Calculated properties

InAu₂Sb (space group P2₁/m, monoclinic), P21/m atomic arrangement with 60% mixed pairs | DFT (PBEsol) | cell volume per atom 21.3 A^3/atom
Ti₂RhAl₅ (space group C2/m, monoclinic) | r2SCAN meta-GGA | cell volume per atom 15.4 A^3/atom
GaAlSe3 (space group Cmc21), -1.2% biaxial strain in the (010) plane | r2SCAN+D3(BJ) | cell volume per atom 22.3 A^3/atom
Pb3Zn4Te7 (space group Cm) | DFT (PBEsol) | cell volume per atom 34.0 A^3/atom
Pb₂ZrTiN₄ (space group P4mm, tetragonal) | PET-MAD-S 1.6 (machine-learned potential) | cell volume per atom 15.3 A^3/atom
LiLaTe₂ (space group R3̄m, rhombohedral) | r2SCAN meta-GGA | cell volume per atom 32.0 A^3/atom
hcp Ru (space group P63/mmc), +0.8% biaxial strain in the (0001) plane | HSE06 hybrid DFT | cell volume per atom 13.4 A^3/atom [measured: unstrained Ru (P63/mmc): volume 13.55 Å³/atom (diffraction)]
delafossite CuInO2 (space group R-3m) | r2SCAN meta-GGA | cell volume per atom 13.8 A^3/atom [measured: volume 13.60 Å³/atom (diffraction)]
Al5N3PAs (space group C222) | DFT (PBEsol) | cell volume per atom 14.1 A^3/atom
VPb (space group P213) | r2SCAN+SOC | cell volume per atom 19.1 A^3/atom
C4HClN2S2 (space group P21/c), at 0.5 GPa | vdW-DF2 | cell volume per atom 16.5 A^3/atom [measured: C4HClN2S2 (P21/c) at ambient pressure: volume 16.40 Å³/atom (100 K, diffraction)]
In₃AlSb₄ (space group Amm2, orthorhombic) | r2SCAN meta-GGA | cell volume per atom 33.7 A^3/atom
MoRh₃Al₂ (space group P4/mmm, tetragonal), +0.75% [001] uniaxial strain | MACE-MPA-0 (machine-learned potential) | cell volume per atom 13.9 A^3/atom
Co₅Ag₃ (space group Pmm2, orthorhombic) | EAM (force field) | cell volume per atom 13.6 A^3/atom
Nb₅Sb (space group Cmmm, orthorhombic) | DFT (PBEsol) | cell volume per atom 18.0 A^3/atom
Mg₃Zn₄STe₆ (space group R3m, rhombohedral) | DFT (PBEsol) | cell volume per atom 28.7 A^3/atom
RbNaCuP (space group P2₁/m, monoclinic) | DFT (PBEsol) | cell volume per atom 25.3 A^3/atom
Bi₂S₃ (space group Pccn, orthorhombic) | r2SCAN meta-GGA | cell volume per atom 29.3 A^3/atom [measured: Bi2S3 (Pnma): volume 25.35 Å³/atom (diffraction)]
MgTiO₃ (space group P4mm, tetragonal) | MS2 | cell volume per atom 12.3 A^3/atom [measured: MgTiO3 (R-3): volume 10.25 Å³/atom (diffraction)]
CaCu₅AlGa (space group Cmcm, orthorhombic) | DFT (PBEsol) | cell volume per atom 14.4 A^3/atom
AgVF₆ (space group R3̄, rhombohedral) | HSE12 | cell volume per atom 16.7 A^3/atom
Ta₂O₅ (space group C2/m, monoclinic) | rVV10 (remark: doubtful) | cell volume per atom 14.3 A^3/atom [measured: Ta2O5 (Pmmm): volume 12.73 Å³/atom (diffraction)]
Sc₂FeAlC (space group P4/mmm, tetragonal), under 6 GPa pressure | MACE-MPA-0 (machine-learned potential) | cell volume per atom 14.3 A^3/atom
D03 Fe₃Ge, +1% [111] uniaxial strain | MACE-MPA-0 (machine-learned potential) | cell volume per atom 12.0 A^3/atom [measured: unstrained Fe3Ge (P63/mmc): volume 12.21 Å³/atom (diffraction)]